According to HSE12, GaW2C [P6_3/mmc] (at 1.5 GPa) (remark: without LO-TO splitting) has a highest phonon wavenumber at q = 0 (without LO–TO splitting) of 668 cm^-1.

According to PET-OMAD-S (machine-learned potential), B2 MgY [Pm-3m] (remark: without LO-TO splitting) has a highest phonon wavenumber at q = 0 (without LO–TO splitting) of 223 cm^-1.

According to PBEsol, Li3F2Cl [P-3m1] (remark: without LO-TO splitting) has a highest phonon wavenumber at q = 0 (without LO–TO splitting) of 521 cm^-1.

At the r2SCAN level, AlGaNSb [R3m] (remark: without LO-TO splitting) shows a highest phonon wavenumber at q = 0 (without LO–TO splitting) of 690 cm^-1.

According to GFN1-xTB (tight binding), GeSi5C5Sn [P3m1] (remark: without LO-TO splitting) has a highest phonon wavenumber at q = 0 (without LO–TO splitting) of 834 cm^-1.

According to MACE-MPA-0 (machine-learned potential), Sr2Fe2OSe2F2 [I4/mmm] (at 12 GPa) (remark: without LO-TO splitting) has a highest phonon wavenumber at q = 0 (without LO–TO splitting) of 503 cm^-1.

At the PBEsol level, Zn2CdSe2Te [P3m1] (remark: without LO-TO splitting) shows a highest phonon wavenumber at q = 0 (without LO–TO splitting) of 214 cm^-1.

At the r2SCAN level, MnW3Hf2 [R-3m] (on the lattice of Hf2Cr3Mn) (remark: without LO-TO splitting) shows a highest phonon wavenumber at q = 0 (without LO–TO splitting) of 412 cm^-1.

At the LDA level, TiS2 [P6_3mc] (+0.8% biaxial strain in the (0001) plane) (remark: without LO-TO splitting) shows a highest phonon wavenumber at q = 0 (without LO–TO splitting) of 398 cm^-1.

At the Stillinger-Weber (force field) level, ZnHg2Cd2S5 [R3m] (-0.75% biaxial strain in the (0001) plane) (remark: without LO-TO splitting) shows a highest phonon wavenumber at q = 0 (without LO–TO splitting) of 442 cm^-1.

According to r2SCAN, ZnMg4S3Se2 [R3m] (-0.5% biaxial strain in the (0001) plane) (remark: without LO-TO splitting) has a highest phonon wavenumber at q = 0 (without LO–TO splitting) of 405 cm^-1.

At the PET-OMat-S (machine-learned potential) level, TiS [P6_3/mmc] (+4.5% shear strain between [11-20] and [1-100]) (remark: without LO-TO splitting) shows a highest phonon wavenumber at q = 0 (without LO–TO splitting) of 367 cm^-1.

According to r2SCAN, PdK2Br4 [I4/mmm] (remark: without LO-TO splitting) has a highest phonon wavenumber at q = 0 (without LO–TO splitting) of 245 cm^-1. As measured, PdK2Br4 (P4/mmm) has a highest zone-centre phonon of 254 cm⁻¹ (powder, far-infrared spectrum).

According to PBEsol, PtPbPO6 [P312] (remark: without LO-TO splitting) has a highest phonon wavenumber at q = 0 (without LO–TO splitting) of 711 cm^-1.

At the PET-OMAD-S (machine-learned potential) level, Al2RuTi [F-43m] (remark: without LO-TO splitting) shows a highest phonon wavenumber at q = 0 (without LO–TO splitting) of 356 cm^-1.

At the PBEsol level, Al2CuCo3 [P4mm] (+1.5% biaxial strain in the (001) plane) (remark: without LO-TO splitting) shows a highest phonon wavenumber at q = 0 (without LO–TO splitting) of 346 cm^-1.